Compound & Space group & System & Theory & Remark & Result & experiment \\
\hline
Ba2HgAsSb & P21/m & (010) surface, 4.7 Å film & DFT-PBEsol & - & calculated band gap 1.07 eV & - \\
Cu2MgSi2Sr & No. 164 & neutral Cu-on-Si antisite, calculated in a cell of 24 atoms & r²SCAN+SOC & - & average DOS within approximately ±0.4 eV of the Fermi level 0.383 states/eV per atom & - \\
Ba2GePd & - & (11-20) film, about 9 Å thick, orientation given in the ordered crystal's axes, with gold in place of the outermost palladium & vdW-DF-cx & - & average DOS within approximately ±0.2 eV of the Fermi level 0.477 states/eV per atom & - \\
Al3CuSi2Zr3 & No. 157 & - & DFT-r2SCAN & - & length of lattice vector a 6.737 Å; lattice constant c 3.793 Å & - \\
(0 0 1) BiClF2 surface & No. 63 & 10.8 Å thin film & DFT-PBEsol & - & surface energy σ 0.29 J/m2 & - \\
C7Hf5Ti2 & No. 12 & - & DFT-PBEsol & - & average DOS within approximately ±0.4 eV of the Fermi level 0.156 states/eV per atom & - \\
(1 1 0) AuCaPtSr surface & No. 216 & 5.1 Å thin film & DFT-HSE06 & doubtful: it includes the strain energy of another functional's geometry & surface energy σ 0.48 J/m2 & - \\
(11-20) SZr2 surface & No. 164 & 7.0 Å thin film & DFT-HSE06 & - & WF 3.29 eV & - \\
AlAuTi & No. 216 & substitutional Hg on the Al site, 1/8 substitution & DFT-r2SCAN & doubtful: the moment doesn't fit the electron count, so bands are partly filled on this k-mesh & net spin magnetization integrated over the cell 0.796 μB; largest atomic spin magnetic moment 0.194 μB & - \\
Cl2Cs & No. 139 & neutral Ar interstitial, supercell of 30 atoms, under chlorine-rich conditions & DFT-PBEsol & - & ΔE_f 0.23 eV & - \\
(1 1 0) Ag2ScY3 surface & No. 123 & 10.0 Å thin film & DFT-r2SCAN & - & nearest-neighbor distance averaged over all atoms 3.046 Å; vertical distance between the film's topmost and bottommost nuclei 7.818 Å; minimum distance between any two atoms 3.001 Å & - \\
CuHf6Zn5 & No. 12 & neutral Zn vacancy (site 3 of 3), 24-atom supercell, referenced to the pure elements & DFT-r2SCAN & - & ΔE_f 2.01 eV & - \\
Cd2MgO3 & No. 36 & substitutional Ag on the Cd site, 1/12 substitution & DFT-HSE06 & doubtful: it includes the strain energy of another functional's geometry & energy of substitution 3.35 eV & - \\
Pt4Cu5 & I4/mmm & (100) surface, 11.8 Å film & DFT-PBEsol & - & calculated band gap 0.00 eV & - \\
C5Nb2Si3 & No. 156 & substitutional B on the C site (site 3 of 5), 1/20 substitution & DFT-HSE06 & - & energy of substitution 0.89 eV & - \\
Al3MnV12 & No. 47 & neutral vanadium vacancy (site 2 of 5), 32-atom supercell, referenced to the pure elements & DFT-HSE06 & doubtful: it includes the strain energy of another functional's geometry & ΔE_f 2.28 eV & - \\
(1 0 0) Cd2SeTe2Zn surface & No. 36 & 13.2 Å thin film & DFT-HSE06 & - & calculated band gap 2.22 eV & - \\
(1 1 0) CuGd3O6 surface & No. 2 & 11.8 Å thin film & DFT-r2SCAN & doubtful: the cells may differ in a second way, such as a distortion that only some of them made, so their differences needn't come from the stated change & E_vac − E_CBM 4.81 eV & - \\
CoNi2Pt & No. 99 & substitutional Al on the Pt site, 1/8 substitution & DFT-r2SCAN & - & energy of substitution -1.58 eV & - \\
Al4Ga3La2Zn & No. 115 & - & r²SCAN+SOC & - & average DOS within approximately ±0.4 eV of the Fermi level 0.371 states/eV per atom & - \\
Al7As4Sb3 & Cm & neutral Sb-on-As antisite (site 1 of 4), 28-atom cell & DFT-r2SCAN & - & calculated largest E_g near the Fermi energy 1.148 eV; calculated HOMO-LUMO gap 1.148 eV & Al7As4Sb3 (alloy, F-43m): band gap = 1.64 eV (film, photocurrent spectrum) \\
MgSn3 & No. 139 & - & DFT-PBEsol & - & average DOS within approximately ±0.4 eV of the Fermi level 0.501 states/eV per atom & - \\
orthorhombic SiS2 & Ibam & Ga substituting for Si, 1 in 12 & r²SCAN+D3(BJ) & - & calculated largest E_g near the Fermi energy 3.076 eV; calculated HOMO-LUMO gap 0.000 eV & - \\
Pd5SnSe & P4/mmm & Pb substituting for Sn, 1 in 4 & DFT (LDA) & - & average DOS within approximately ±0.4 eV of the Fermi level 0.589 states/eV per atom & - \\
Al2InN4Y & No. 156 & neutral Y-on-In antisite, +3% biaxial epitaxial strain on (0001) (ordered-phase indexing), 32-atom simulation cell, elemental phases as reference & PET-OMat-S (machine-learned potential) & - & ΔE_f -2.91 eV & - \\
Ge3HfPd3Sc2 & No. 38 & - & optPBE-vdW & doubtful: it includes the strain energy of another functional's geometry & enthalpy of formation -0.85 eV/atom & - \\
CMo2N2Ta & No. 187 & - & r²SCAN+SOC & doubtful: it includes the strain energy of another functional's geometry & enthalpy of formation -0.70 eV/atom & - \\
TaW3Se5Te3 & P3m1 & neutral Se interstitial, 48-atom cell, from the pure elements & DFT-r2SCAN & doubtful: it includes the strain energy of another functional's geometry & ΔE_f 3.38 eV & - \\
GdPS & No. 62 & substitutional Br on the S site (site 2 of 2), 1/16 substitution & DFT-PBEsol & doubtful & net spin magnetization integrated over the cell 112.1 μB; largest atomic spin magnetic moment 6.949 μB & - \\
GeSi3 & Pm & neutral Si vacancy (site 10 of 12), 32-atom cell & DFT-PBEsol & - & average outward displacement of the defect's nearest neighbors -0.117 Å; largest atomic shift in the host crystal 0.419 Å & - \\
graţianite (Bi2MnS4) & - & neutral Bi vacancy (6-fold site), 28-atom supercell, referenced to the pure elements & PET-OMat-S (machine-learned potential) & not the ground state & ΔE_f 1.35 eV & - \\
Bi3Ca2Zn2 & No. 2 & neutral Bi vacancy (next to 3 Ca and 4 Zn), 28-atom supercell, referenced to the pure elements & DFT-PBEsol & - & ΔE_f 1.31 eV & - \\